Computed values

CsO2PS (space group #14) by r²SCAN -> electronic contribution to the dielectric constant from r2SCAN 2.84
α-ZrNI (space group Pmmn) by r²SCAN -> electronic contribution to the dielectric constant from r2SCAN 5.99
CdK2S4Sn (space group #82) by r²SCAN -> electronic contribution to the dielectric constant from r2SCAN 4.20
PbO (lead(II) oxide) (space group #15) by r²SCAN -> electronic contribution to the dielectric constant from r2SCAN 6.43
chalcopyrite lithium gallium telluride (space group #122) by r²SCAN -> electronic contribution to the dielectric constant from r2SCAN 6.66
In3ICl2 (space group C2/m) by r²SCAN -> electronic contribution to the dielectric constant from r2SCAN 7.20
Li2CaSiO4 (lithium calcium silicate) (space group #26) by r²SCAN -> electronic contribution to the dielectric constant from r2SCAN 2.85
CsHI2 (space group #140) by r²SCAN -> electronic contribution to the dielectric constant from r2SCAN 3.20
Sr2CdZn3P4 (space group Pm) by r²SCAN -> electronic contribution to the dielectric constant from r2SCAN 9.58
Cs2Li2Te4Zr (space group #12) by r²SCAN -> electronic contribution to the dielectric constant from r2SCAN 6.93
CuNa2O2Rb (space group #139) by r²SCAN -> electronic contribution to the dielectric constant from r2SCAN 3.34
ordered InI0.5Br0.5 (space group #51) by r²SCAN -> electronic contribution to the dielectric constant from r2SCAN 8.16
Pb2ZrTiO6 (space group I4mm) by r²SCAN -> electronic contribution to the dielectric constant from r2SCAN 5.90; vs measured: PbZr0.5Ti0.5O3 (perovskite, P4mm): electronic permittivity = 5.64 (film, spectroscopic ellipsometry)
NaSi2P3 (space group Cmc21) by r²SCAN -> electronic contribution to the dielectric constant from r2SCAN 8.99
CsNaB2Se6 (space group P1) by r²SCAN -> electronic contribution to the dielectric constant from r2SCAN 4.65
Br5Pb2Rb (space group #140) by r²SCAN -> electronic contribution to the dielectric constant from r2SCAN 4.55
orthorhombic germanium monosulfide by r²SCAN -> electronic contribution to the dielectric constant from r2SCAN 10.64; vs measured: electronic permittivity = 14.8 (along c)
NaI (sodium iodide) (space group #166) by r²SCAN -> electronic contribution to the dielectric constant from r2SCAN 3.21; vs measured: NaI (rock-salt, Fm-3m): electronic permittivity = 2.91 (square of optical refractive index)
LuAl(BO3)2 (space group R-3) by r²SCAN -> electronic contribution to the dielectric constant from r2SCAN 3.19
double perovskite Br6LiRb2Y by r²SCAN -> electronic contribution to the dielectric constant from r2SCAN 3.01
Cs2Sb2B2O7 (space group P-3m1) by r²SCAN -> electronic contribution to the dielectric constant from r2SCAN 3.61
La2O4TeTh (space group #123) by r²SCAN -> electronic contribution to the dielectric constant from r2SCAN 5.73
Rb2TeI6 (space group Fm-3m) by r²SCAN -> electronic contribution to the dielectric constant from r2SCAN 5.29
Cs2O3Po (space group #14) by r²SCAN -> electronic contribution to the dielectric constant from r2SCAN 3.17